Calculated properties

Task: estimate the hybrid DFT (HSE06) result for the silver manganese indium selenide AgMnInSe3 (space group #1).
Answer: net spin moment 0.0 Bohr magnetons per atom

Q: What does DFT (PBEsol) give for CuGaZn (space group P4/nmm)?
A: The lowest Γ-point phonon frequency excluding acoustic modes (imaginary reported as negative) is 89.24 cm⁻¹, the phonon-limited basal-plane resistivity at 300 K is 5.657 uOhm cm, the c-axis resistivity due to electron-phonon scattering at 300 K is 7.258 uOhm cm, the λ_ep is 0.439 and the electronic MFP λ_e (T = 300 K) is 13.28 nm.

Task: estimate the DFT (r2SCAN) result for the magnesium beryllium telluride Mg3BeTe4 (space group #215).
Answer: atomic volume 31 Å3/atom

Q: What does PBEsol+SOC give for TiV4W (space group F-43m)?
A: The calculated energy gap is 0.0 eV.

Q: What does DFT (PBEsol) give for CHf2Si (space group #31)?
A: The atomic volume is 15 Å3/atom.

Task: estimate the DFT (r2SCAN) result for V6GaSb (space group Pm-3).
Answer: atomic volume 14 Å3/atom

Task: estimate the r²SCAN+SOC result for the lutetium tantalum germanide LuTaGe4 (space group #38).
Answer: atomic volume 18 Å3/atom

Task: estimate the PET-MAD-S 1.6 (machine-learned potential) result for the cesium aluminum chloride Cs2AlCl5 (space group #123).
Answer: atomic volume 34 Å3/atom

Q: What does DFT (r2SCAN) give for the Ni-Ga-Sn compound Ni2Ga2Sn (space group #164) (under biaxial strain of -1.5% in the (0001) plane)?
A: The density of states within about 0.2 eV of the Fermi energy is 0.235 states/eV per atom and the mean in-plane stress (negative in compression) is -3.393 GPa.

Q: What does DFT (r2SCAN) give for the Ti-In-Bi compound Ti6InBi (space group #187)?
A: The ΔE_f is -0.2 eV atom⁻¹.

Task: estimate the optB88-vdW result for the thallium oxide TlO (space group #139) (lattice fixed to that of InO).
Answer: calculated energy gap 0.0 eV

Q: What does DFT (PBEsol) give for SrIr2Zn (space group R-3m) (remark: doubtful: two programs disagree under PBEsol)?
A: The directionally averaged bare plasma frequency is 2.506 eV and the ρλ figure of merit for c-axis transport is 199.8 10⁻¹⁶ Ω m².

Task: estimate the hybrid DFT (HSE06) result for Ac2Lu2S3Te3 (space group #8).
Answer: calculated energy gap 1.0 eV

Q: What does hybrid DFT (HSE06) give for the Ba-Pd compound BaPd (space group #166) (remark: doubtful)?
A: The lowest Γ-point phonon frequency excluding acoustic modes (imaginary reported as negative) is 46.68 cm⁻¹.

Q: What does DFT (PBEsol) give for FeSi (space group P6/mmm)?
A: The atomic volume is 13 Å3/atom.

Task: estimate the revTPSS result for the indium yttrium aluminum nitride InY2AlN4 (space group #82).
Answer: calculated lowest direct bandgap 1.754 eV

Task: estimate the HISS result for the calcium iridium ruthenium germanide CaIrRuGe2 (space group #119).
Answer: atomic volume 18 Å3/atom

In the lab, BBe2F2O3Rb (R32) shows an optical gap of 8.18 eV (UV absorption edge).
Q: What does HSE06@PBE give for BBe2F2O3Rb (space group #155)?
A: The calculated lowest direct bandgap is 7.929 eV.

Q: What does DFT (r2SCAN) give for the Mn-Ga compound MnGa (space group #63) (under +3.6% shear between [100] and [010])?
A: The ⟨d_NN⟩ is 2.545 Å, the shortest Mn nearest-neighbour distance is 2.545 Å and the largest Mn–ligand distance in the first coordination shell is 3.067 Å.

Q: What does DFT (r2SCAN) give for the titanium tungsten silicide TiWSi2 (space group #31)?
A: The λ_ep is 0.316 and the electronic MFP λ_e (T = 300 K) is 5.157 nm.

Q: What does DFT (r2SCAN) give for the Au-In-Sn compound AuInSn (space group #131)?
A: The resistivity ρ at 300 K is 13 uOhm cm.

Q: What does DFT (r2SCAN) give for HfSc3In4 (space group I4/mmm)?
A: The atomic volume is 22 Å3/atom.

Q: What does DFT (r2SCAN) give for the Mn-Ru-Ga compound MnRu3Ga2 (space group #164)?
A: The density of states within about 0.2 eV of the Fermi energy is 0.609 states/eV per atom, the degree of spin polarisation around E_F is 36.28 % and the highest spin moment of any atom is 3.252 μB.

Q: What does r²SCAN+D3(BJ) give for the rubidium lithium gallium sulfide RbLiGa2S4 (space group #82)?
A: The electron effective mass is 0.37 m_e.

Task: estimate the hybrid DFT (HSE06) result for Pb3ZnSTe3 (space group R3m) (remark: doubtful: this method may have relaxed the cell to another structure than the given one).
Answer: atomic volume 31 Å3/atom

Task: estimate the r²SCAN+rVV10 result for the Ta-Rh-Ni-Li compound TaRhNiLi (space group #119).
Answer: density of states within about 0.2 eV of the Fermi energy 0.405 states/eV per atom and average Fermi velocity 4.875 10⁵ m/s

Task: estimate the DFT (r2SCAN) result for the Mg-Pt-In compound MgPt2In (space group #123).
Answer: atomic volume 16 Å3/atom

Q: What does DFT (PBEsol) give for ordered HgS0.25Se0.75 (space group #115)?
A: The c44 is 21.87 GPa, the Poisson's ratio from the Hill-averaged bulk and shear moduli is 0.376, the polycrystalline longitudinal sound velocity is 3.024 km s⁻¹, the transverse wave speed c_T in a polycrystalline solid is 1.347 km s⁻¹ and the Θ_D (elastic) is 149.1 K.

Q: What does DFT (r2SCAN) give for the tantalum silicide TaSi (space group #62)?
A: The lowest Γ-point phonon frequency excluding acoustic modes (imaginary reported as negative) is 100.5 cm⁻¹.

Task: estimate the GAM result for Ni3In2Se2 (space group R-3m) (at 8 GPa).
Answer: density of states within about 0.2 eV of the Fermi energy 0.488 states/eV per atom

Task: estimate the DD-RSH-CAM result for the yttrium scandium indium nitride YScInN3 (space group #156) (under biaxial strain of -0.75% in the (10-10) plane).
Answer: calculated energy gap 2.3 eV

Task: estimate the rev-vdW-DF2 result for the titanium tin selenide TiSnSe4 (space group #164) (remark: without LO-TO splitting).
Answer: ω_max(Γ) 259 cm⁻¹